Simulation summary

| compound | symmetry | system | measured | method | V/N [A^3/atom] |
|---|---|---|---|---|---|
| orthorhombic ScNbO4 | Pnc2 | - | - | PET-OMAD-S (machine-learned potential) | 11.6 |
| orthorhombic La5SbP4 | Immm | - | - | DFT-r2SCAN | 29.4 |
| cubic MgYIr4 | F-43m | - | - | N12-SX | 17.2 |
| In3TaS4 | I-43m | - | - | PET-OMat-S (machine-learned potential) | 28.8 |
| SnSeTe | P-3m1 | - | - | DFT (LDA) | 26.1 |
| trigonal Mg3CdZn2O6 | P3m1 | - | - | DFT-PBEsol | 12.5 |
| cubic Nb3W5 | Im-3m | - | - | PET-MAD-S 1.6 (machine-learned potential) | 16.7 |
| Ca2MgSe3 | Immm | - | - | DFT-r2SCAN | 24.3 |
| α-Ta2C | - | -0.8% equibiaxial strain in (11-20) | unstrained Ta2C (P-3m1): volume 13.77 Å³/atom (293 K, diffraction) | MACE-MPA-0 (machine-learned potential) | 13.7 |
| tetragonal Ga7PSb6 | I-4m2 | - | - | SevenNet-0 (machine-learned potential) | 28.5 |
| Zn2ScPd2 | C2/m | - | - | DFT-PBEsol | 15.4 |
| orthorhombic Rb2Na2TiSe4 | C222 | - | - | DFT-PBEsol | 33.7 |
| orthorhombic Ag3H2F | Immm | at 1.5 GPa | - | HSEsol+SOC | 11.5 |
| tetragonal NaNbO3 | P4mm | - | NaNbO3 (Pbcm): volume 11.88 Å³/atom (diffraction) | PET-OMat-S (machine-learned potential) | 13.2 |
| RuPt2Ag | P4/mmm | - | - | DFT-r2SCAN | 15.3 |
| In4GaAsSb4 | R3m | at 1.5 GPa | - | PET-OMat-S (machine-learned potential) | 32.7 |
| rhombohedral ScInSSe | R3m | - | - | DFT-r2SCAN | 24.5 |
| CsK2TeH | P4/mmm | - | - | DFT-r2SCAN | 34.9 |
| tetragonal Ti2WIn | P4/mmm | - | - | DFT-HSE06 | 17.3 |
| tetragonal TaZnGe2 | P4/nmm | - | - | PET-OMat-S (machine-learned potential) | 16.4 |
| rhombohedral ScAl3 | R-3m | - | - | DFT (LDA) | 16.3 |
| orthorhombic Zr2HgN | Cmcm | - | - | DFT-HSE06 | 16.7 |
| tetragonal BaSe3 | P4/mbm | - | BaSe3 (P-421m): volume 28.15 Å³/atom (diffraction) | DFT-PBEsol | 25.9 |
| h-MgO | - | at 4 GPa | MgO (Fm-3m) at ambient pressure: volume 9.28 Å³/atom (77 K, diffraction) | r2SCAN+D4 | 10.6 |